Calculated properties

compound, space group, case, theory, remark, result, experiment
GeS, -, "sheet, +1.5% uniaxial strain along a shortest lattice vector", PBE, doubtful, lattice parameter b 4.424 angstrom, -
CoF4Fe, "Cmmm, no. 65", uniaxial strain ∥ [010]: -2.4%, PBE, -, lattice parameter b 6.627 angstrom; D_calc 4.348 g/cm3; mean nearest-neighbour distance 2.007 angstrom, -
NbOI2, -, sheet, PBEsol, -, lattice parameter b 7.465 angstrom; thickness between the outermost atoms 4.558 angstrom, -
MnTe, "Cmcm, no. 63", uniaxial strain ∥ [010]: -1%, PBEsol, -, lattice parameter b 7.314 angstrom, -
ClHLi2Se, "Imma, no. 74", -, PBEsol, doubtful, lattice parameter b 10.71 angstrom; length of lattice vector c 5.719 angstrom, -
AuInO, "Cmme, no. 67", -, PBEsol, doubtful, lattice parameter b 8.485 angstrom; length of lattice vector c 4.494 angstrom; ⟨d⟩ from the Au site to its 2 NNs 2.014 angstrom, -
VHf2TaO8, P2/m, -, PBE, doubtful, lattice parameter b 3.163 angstrom, -
CoGeMnSi, "P21, no. 4", (001)-plane biaxial strain: +2%, PBEsol, doubtful, lattice parameter b 4.600 angstrom; length of lattice vector c 4.482 angstrom; mean nearest-neighbour distance 2.336 angstrom; shortest Mn nearest-neighbour distance 2.330 angstrom; maximum first-shell Mn–neighbour separation r_max 2.901 angstrom; out-of-plane strain ε⊥ for the (001) orientation -1.338 %, -
Ga-I, -, (100)-plane biaxial strain: -1%, PBEsol, -, lattice parameter b 7.556 angstrom; length of lattice vector c 4.432 angstrom, "Ga (Cmce): a = 4.511, b = 7.645, c = 4.517 Å (diffraction, on the paper's own axes)"
LiNiO2, "C2/m, no. 12", (100)-plane biaxial strain: +3%, PBEsol, -, lattice parameter b 2.855 angstrom; length of lattice vector c 5.189 angstrom; D_calc 4.744 g/cm3; mean nearest-neighbour distance 1.972 angstrom; out-of-plane strain ε⊥ for the (100) orientation -2.752 %, unstrained LiNiO2 (R-3m): density 4.8 g/cm³
ordered Sn0.25Si0.75O2, "C2, no. 5", -, PBEsol, doubtful, lattice parameter b 7.181 angstrom, -
CsAlH4, Pnma, -, PBE, doubtful, lattice parameter b 6.071 angstrom, "a = 9.885, b = 6.159, c = 7.918 Å (neutron powder diffraction, on the paper's own axes)"
TaNbO5, Pm, -2% uniaxial strain along [001], LDA, doubtful, lattice parameter b 3.802 angstrom; mean nearest-neighbour distance 1.890 angstrom; shortest O nearest-neighbour distance 1.832 angstrom, -
ordered MgTe0.5S0.5, "Cm, no. 8", -, r2SCAN, doubtful, lattice parameter b 12.82 angstrom, -
AuCuTe, "Cmcm, no. 63", -, PBEsol, doubtful, lattice parameter b 8.998 angstrom; length of lattice vector c 6.606 angstrom, -
Ni3Pd2, "C2/m, no. 12", spin polarisation off, PBE, -, lattice parameter b 2.684 angstrom; length of lattice vector c 6.447 angstrom; D_calc 10.15 g/cm3; mean nearest-neighbour distance 2.535 angstrom, -
CO4Si, "Cmmm, no. 65", -, LDA, doubtful, lattice parameter b 5.955 angstrom; length of lattice vector c 2.423 angstrom; mean nearest-neighbour distance 1.622 angstrom; shortest O nearest-neighbour distance 1.581 angstrom; maximum first-shell O–neighbour separation r_max 1.837 angstrom, -
AuCuO4, "Amm2, no. 38", under an applied pressure of 2 GPa, PBE+D3(BJ), doubtful, lattice parameter b 2.992 angstrom; mean nearest-neighbour distance 1.977 angstrom; shortest Au nearest-neighbour distance 2.027 angstrom; maximum first-shell Au–neighbour separation r_max 2.029 angstrom, -
O6V2Zn, "C2, no. 5", (001)-plane biaxial strain: +1.5%, PBEsol, -, lattice parameter b 3.660 angstrom; length of lattice vector c 6.678 angstrom; mean nearest-neighbour distance 1.737 angstrom; shortest Zn nearest-neighbour distance 1.914 angstrom, -
AsB2In2N3, "Pmm2, no. 25", -, rVV10, doubtful, lattice parameter b 6.969 angstrom, -
AgInO, "Cmme, no. 67", under an applied pressure of 15 GPa, PBEsol, -, lattice parameter b 8.561 angstrom; length of lattice vector c 3.061 angstrom; D_calc 8.775 g/cm3; mean nearest-neighbour distance 2.116 angstrom, -
I, -, two-dimensional (2D) nanosheet, PBE, doubtful, lattice parameter b 4.745 angstrom, -
BiP12Pb, "P-1, no. 2", -, PBEsol, doubtful, lattice parameter b 6.977 angstrom, -
In2Te3, -, sheet, PBE, doubtful, lattice parameter b 11.47 angstrom, -
CdO6Sn5, -, two-dimensional (2D) nanosheet, PBEsol, doubtful, lattice parameter b 10.56 angstrom, -
HfCl4, C2/c, -, PBE+D3(BJ), doubtful, lattice parameter b 7.330 angstrom, -
ordered K0.5Li0.5AuS, "Amm2, no. 38", (001)-plane biaxial strain: +0.8%, PBE, -, lattice parameter b 5.918 angstrom; length of lattice vector c 8.390 angstrom; D_calc 5.201 g/cm3; mean nearest-neighbour distance 2.515 angstrom; shortest K nearest-neighbour distance 3.070 angstrom; maximum first-shell K–neighbour separation r_max 3.699 angstrom, -
ordered As2Se1.5S1.5, -, two-dimensional (2D) nanosheet, PBE, -, lattice parameter b 11.72 angstrom; mean nearest-neighbour distance 2.333 angstrom; thickness between the outermost atoms 2.764 angstrom; shortest As nearest-neighbour distance 2.279 angstrom; maximum first-shell As–neighbour separation r_max 2.456 angstrom, -
B4N3Sb, Amm2, -, r²SCAN+rVV10, doubtful, lattice parameter b 13.63 angstrom, -
Nb2O8TaV, "P2/m, no. 10", (100)-plane biaxial strain: -1%, PBE, doubtful, lattice parameter b 2.967 angstrom; shortest Nb nearest-neighbour distance 1.900 angstrom; maximum first-shell Nb–neighbour separation r_max 2.204 angstrom, -
Cl2Cu, -, "two-dimensional (2D) nanosheet, -3% in-plane uniaxial strain perpendicular to the shortest lattice vector", PBE, -, lattice parameter b 7.445 angstrom; mean nearest-neighbour distance 2.279 angstrom; thickness between the outermost atoms 2.778 angstrom; shortest Cu nearest-neighbour distance 2.279 angstrom; maximum first-shell Cu–neighbour separation r_max 2.279 angstrom; in-plane lateral strain 0.110 %, -
SnTiO2Se, Pmm2, -, LDA, -, lattice parameter b 5.035 angstrom; D_calc 5.661 g/cm3, -